[SevenNet-0 (machine-learned potential)] CoSe [Fm-3m, cubic], pressure: 3 GPa: bulk modulus = 82 GPa
[LDA] BiSbSe3, 2D slab, biaxial in-plane strain ε = +4.8%: calculated smallest direct gap = 0.828 eV
[PBE+D3(BJ)] Mo2Se3Te [P3m1, trigonal], +1.6% biaxial strain parallel to (0001): volume = 21 Å³/atom
[PET-OMat-S (machine-learned potential)] HfZrNb4 [F-43m, cubic]: formation energy = 0.0 eV/atom
[PBEsol] CaSrO4 [I422, tetragonal], -1.5% uniaxial deformation along [001] (remark: without LO-TO splitting): highest zone-center phonon frequency = 880 cm-1
[PBE] HfTiGe2Si2 [F222, orthorhombic]: density = 7.322 g/cm³, mean distance to the nearest neighbour = 2.643 Å, lattice constant a = 5.057 Å, lattice constant b = 8.643 Å, lattice constant c = 8.878 Å, mean distance from the Hf site to its 10 nearest neighbours = 2.808 Å
[PBE] SnPbGe2 [R3m], +0.5% uniaxial strain along [0001]: density of states within about 0.2 eV of the Fermi level = 0.128 states/eV per atom, energy relative to the unstrained cell = 0.150 meV/atom, uniaxial stress, positive in tension = 0.345 GPa
[HSE06@PBE] B2 CsCl: calculated band gap = 6.6 eV; vs measured: band gap = 8.3 eV
[PBEsol] InNbC2 [P63mc, hexagonal], -1.2% biaxial strain parallel to (11-20): energy relative to the unstrained cell = 3.052 meV/atom, mean in-plane stress, positive in tension = -2.545 GPa
[GFN1-xTB (tight binding)] RuCo2Ni2Si10 [R-3m]: volume = 15 Å³/atom
[PBE] ZnV2O6 [C2, monoclinic] (remark: doubtful: this method may have relaxed the cell to another structure than the given one): calculated smallest direct gap = 2.558 eV; vs measured: ZnV2O6 (C2/m): smallest direct gap = 2.6 eV (powder, diffuse reflectance)
[PBE] CuAlHfTiO6 [R3, rhombohedral]: volume = 11 Å³/atom
[PBE] Fe21Pb2Ge6 [Fm-3m]: lattice constant a = 11.74 Å
[PBE+U] Na4Li2MnO4 [P42/nmc, tetragonal]: formation energy = -1.7 eV/atom
[HSE06@PBE] SnPbHf2O6 [Amm2, orthorhombic], ε_biax = +2% in the (010) plane, all other strains zero: calculated band gap = 3.3 eV
[GFN1-xTB (tight binding)] SnGe [I-4m2, tetragonal], +1.6% biaxial strain parallel to (001): energy relative to the unstrained cell = 3.274 meV/atom, mean in-plane stress, positive in tension = 1.045 GPa
[r2SCAN+rVV10] WMo3S6Se2 [Cm], at 4 GPa: hole mass (harmonic mean over directions) = 0.651 m_e
[PBEsol] YAl4N5 [R-3m, rhombohedral]: calculated band gap = 0.3 eV
[PBE] WMoO6 [Pmma], +1.2% shear strain between [100] and [001]: calculated smallest direct gap = 0.189 eV
[LDA] TiVCN [R3m, rhombohedral]: density of states within about 0.2 eV of the Fermi level = 0.412 states/eV per atom, mean Fermi velocity = 4.351 10⁵ m/s
[optB88-vdW] ScAlN2 [R-3m], +2% uniaxial strain along [11-20]: hole mass (harmonic mean over directions) = 0.490 m_e, energy relative to the unstrained cell = 4.364 meV/atom, uniaxial stress, positive in tension = 6.872 GPa
[PBEsol] NiAs-type SnCu [P63/mmc], +2.25% uniaxial strain along [0001], other dimensions held: calculated band gap = 0.0 eV
[MACE-MPA-0 (machine-learned potential)] BaMgOS [R3m, rhombohedral]: volume = 20 Å³/atom
[r2SCAN+rVV10] VSe2 [P-3m1, trigonal], at the lattice parameters of SnSe2: net magnetic moment = 0.4 μB/atom
[PBE+D3(BJ)] AuInH4 [Cmmm, orthorhombic], pressure: 4.5 GPa (remark: doubtful: the k-mesh, or the interpolation on it, may be too coarse): density of states within about 0.2 eV of the Fermi level = 0.123 states/eV per atom
[PBE] TaNbP2 [Imm2, orthorhombic], -3% biaxial strain parallel to (010): lowest optical phonon at the zone centre (negative if imaginary) = 168.4 cm⁻¹
[SCAN] MoReTe4 [P-6m2, hexagonal]: density of states within about 0.2 eV of the Fermi level = 0.567 states/eV per atom
[PBE] Sc2InGaO6 [R3, rhombohedral], +0.5% biaxial strain parallel to (0001): lattice constant a = 5.360 Å, lattice constant c = 14.26 Å, density = 5.203 g/cm³, mean distance to the nearest neighbour = 2.043 Å, shortest distance from Sc to its first shell of neighbours = 2.066 Å, longest distance from Sc to its first shell of neighbours = 2.208 Å
[PBE] AlGaMgSe4 [R3m, rhombohedral]: formation energy = -0.8 eV/atom
[PW91] LaAuAl3 [I4mm, tetragonal]: density of states within about 0.2 eV of the Fermi level = 0.258 states/eV per atom
[MACE-MPA-0 (machine-learned potential)] MnFe3 [P4/mmm]: energy relative to the C2/m structure = -7.08 meV/atom
[rSCAN] TiN, +2% biaxial strain parallel to (001): lowest optical phonon at the zone centre (negative if imaginary) = 458.5 cm⁻¹